DFT results

| formula | symmetry | system | theory | remark | theoretical E<sub>gap</sub> [eV] | lab value |
|---|---|---|---|---|---|---|
| TiRuFeGe | F-43m, no. 216 | - | SCAN0 | - | 2.37 | - |
| Ag2Pb2Se3 | C2/m | - | hybrid DFT (HSE06) | - | 0.87 | - |
| ordered Ga<sub>0.5</sub>Al<sub>0.5</sub>Se<sub>0.5</sub>S<sub>0.5</sub> | P3m1, no. 156 | - | HSE06+D3(BJ) | - | 1.86 | - |
| BaLa<sub>2</sub>ZnSe<sub>5</sub> | I4/mcm, no. 140 | - | B3LYP | - | 2.21 | - |
| Y<sub>3</sub>Au<sub>2</sub>Ga | P4/mmm, no. 123 | +0.75% uniaxial strain along [100] | HSE12s+SOC | - | 0.00 | - |
| HfTi<sub>3</sub>CN<sub>2</sub> | Imm2, no. 44 | - | hybrid DFT (HSE06) | - | 0.00 | - |
| BaAu<sub>2</sub>GeTe<sub>4</sub> | I222, no. 23 | - | DFT (LDA) | doubtful: it relaxed to a cell whose proportions differ from the given one's by over 8% | 0.00 | - |
| Cd<sub>2</sub>AuAg<sub>6</sub>Zn<sub>3</sub> | C2/m, no. 12 | - | hybrid DFT (HSE06) | - | 0.00 | - |
| LaYO<sub>3</sub> | P-3m1, no. 164 | at 5 GPa | evGW@r2SCAN | - | 6.15 | - |
| wurtzite MgTe | - | -3% uniaxial strain along [11-20] | hybrid DFT (HSE06) | - | 3.21 | unstrained MgTe (β, wurtzite, P63mc): band gap = 3.49 eV (direct) |
| NaBaSeF | P4/nmm, no. 129 | - | GW (G0W0 from HSE06) | - | 4.95 | - |
| CuGa<sub>3</sub>As<sub>2</sub>Te<sub>2</sub> | P-4m2, no. 115 | +0.5% biaxial strain in the (110) plane | GW (G0W0 from r2SCAN) | - | 0.66 | - |
| InGaAlAs3 | P3m1 | - | SCAN0 | - | 1.81 | - |
| magnesite (MgCO<sub>3</sub>) | R-3c, no. 167 | - | hybrid DFT (HSE06) | - | 7.12 | - |
| rock salt SrS | - | +1.6% uniaxial strain along [111] | DFT (PBEsol) | - | 2.28 | unstrained SrS (Fm-3m): band gap = 4.1 eV (298 K) |
| ordered ZnS<sub>0.6</sub>Te<sub>0.4</sub> | I-4m2, no. 119 | - | HISS | - | 2.49 | - |
| RbIrS<sub>2</sub> | R-3m, no. 166 | - | DFT (r2SCAN) | - | 1.47 | - |
| ZrNi2Si2 | I4/mmm | -2.25% biaxial strain in the (110) plane, other dimensions held | HSE12s | - | 0.00 | - |
| TiNbMoCu | F-43m, no. 216 | +1% biaxial strain in the (001) plane | HSEsol | - | 0.00 | - |
| HfO<sub>2</sub> | Pca2<sub>1</sub>, no. 29 | +2% biaxial strain in the (100) plane, other dimensions held | DFT (LDA) | - | 4.20 | unstrained HfO2 (phase not stated): band gap = 5.8 eV |
| Cd<sub>2</sub>HgS<sub>3</sub> | P6<sub>3</sub>mc, no. 186 | - | PBEsol0 | - | 1.94 | - |
| zinc blende GaBi | - | - | hybrid DFT (HSE06) | - | 0.00 | - |
| CsLiNiF<sub>6</sub> | P312, no. 149 | - | SOGGA | - | 1.61 | - |
| ordered Ba<sub>0.5</sub>Sr<sub>1.5</sub>H<sub>3</sub>Br | Cm, no. 8 | - | GW (G0W0 from r2SCAN) | - | 4.03 | - |
| CdLa3O | Pm-3m | +2% uniaxial strain along [110] | hybrid DFT (HSE06) | - | 0.00 | - |
| Sc<sub>2</sub>BiSbO<sub>8</sub> | Immm, no. 71 | - | hybrid DFT (HSE06) | - | 2.27 | - |
| zinc blende CdSe | F-43m, no. 216 | - | DFT (LDA) | - | 0.36 | band gap = 1.7 eV (sphalerite, 300 K, direct) |
| Ca2OTe | I-42d | on the lattice of Cd2OTe | hybrid DFT (HSE06) | - | 2.67 | - |
| ordered ScSBr<sub>0.5</sub>I<sub>0.5</sub> | Pmm2, no. 25 | - | r2SCAN0 | - | 3.67 | - |
| Al6P3AsSb2 | P3m1 | on the lattice of Ga6P3AsSb2 | hybrid DFT (HSE06) | - | 0.89 | - |
| Hf<sub>4</sub>NbMoC<sub>6</sub> | C2/m, no. 12 | - | r2SCAN+SOC | - | 0.00 | - |
| ordered InAs<sub>0.6</sub>Sb<sub>0.4</sub> | R3m, no. 160 | - | hybrid DFT (HSE06) | - | 0.00 | InAs0.6Sb0.4 (random alloy without CuPt ordering, F-43m): band gap = 0.12 eV (film, 13 K, photoluminescence) |